| formula | space group | observed | method | remark | average volume per atom [Å³ per atom] |
|---|---|---|---|---|---|
| Si3CN4 | Pm, No. 6 | - | PET-MAD-S 1.6 (machine-learned potential) | - | 10.6 |
| CsCdTlCl6 | P312, No. 149 | - | HSE | - | 35.3 |
| WRu2 | I4_1/amd, No. 141 | - | r²SCAN | - | 14.3 |
| HfVW2O10 | Cm, No. 8 | - | PET-OMat-S (machine-learned potential) | - | 14.0 |
| Ti2HfIr2CoAl2 | P-4m2, No. 115 | - | PET-OMat-S (machine-learned potential) | doubtful: it relaxed to a cell whose proportions differ from the given one's by over 8% | 15.2 |
| Y2CrCo2Al | C2/m, No. 12 | - | GGA-PBEsol | - | 16.1 |
| TaWMo2P4 | P3m1, No. 156 | - | PET-OMat-S (machine-learned potential) | - | 14.9 |
| SrAg3Ga | I4mm, No. 107 | - | r2SCAN+SOC | - | 22.7 |
| CuInSn | P4/nmm | - | r²SCAN | - | 21.5 |
| Mg5Se4Te | I-4m2 | - | HSE | - | 27.7 |
| Sc2N | I41/amd | - | r²SCAN | - | 16.1 |
| MgC2 | P42/mnm | - | r²SCAN | - | 12.7 |
| Pt3Ag | R-3m, No. 166 | Pt3Ag (Pm-3m): volume = 14.83 Å³/atom (diffraction) | GGA-PBEsol | - | 15.3 |
| Hf5Te8 | C2/m, No. 12 | - | GGA-PBEsol | - | 27.3 |
| ordered MgSe0.5Te0.5 | I-42d, No. 122 | - | r²SCAN | - | 29.7 |
| Sc5Co4Ga | P4/mmm, No. 123 | - | PET-OMat-S (machine-learned potential) | - | 16.0 |
| Tl2Pd3Se4 | Fmmm, No. 69 | - | GGA-PBEsol | - | 23.0 |
| Cu2InSb | Pmc2_1, No. 26 | - | r²SCAN | doubtful: it relaxed to a cell whose proportions differ from the given one's by over 8% | 19.2 |
| ordered Al0.5Ga3.5C3 | Pm, No. 6 | - | r²SCAN | - | 12.2 |
| Ba4Al | I4/m | - | HSE12s | - | 53.2 |
| Ba2Sr4N3H3 | C2/m, No. 12 | - | HSE | - | 20.7 |
| Sn2PtSe6 | P-31m, No. 162 | - | rev-vdW-DF2 | - | 25.0 |
| BaCo2Si2 | I4/mmm | - | MACE-MPA-0 (machine-learned potential) | - | 19.3 |
| Sr3CaZr4O12 | P-42m, No. 111 | - | HSE | - | 13.7 |
| WRh3 | Pm-3m, No. 221 | WRh3 (P63/mmc): volume = 14.00 Å³/atom (diffraction) | PET-OMAD-S (machine-learned potential) | - | 13.9 |
| KMgAsO4 | C2, No. 5 | - | MACE-MPA-0 (machine-learned potential) | - | 18.3 |
| SrVAlS4 | P4/nbm, No. 125 | - | vdW-DF | - | 25.4 |
| Ti2NbSn | Ama2, No. 40 | - | r²SCAN | - | 18.1 |
| ordered PbS0.5Se0.5 | P4/nmm, No. 129 | - | r²SCAN | - | 28.1 |
| fluorite NpO2 | - | volume = 13.37 Å³/atom (diffraction) | MACE-MPA-0 (machine-learned potential) | - | 13.0 |
| Zn2InSiAs4 | Fmm2 | - | GGA-PBEsol | - | 23.0 |
| Tl3SeF | P2_1/m, No. 11 | - | r²SCAN | - | 29.0 |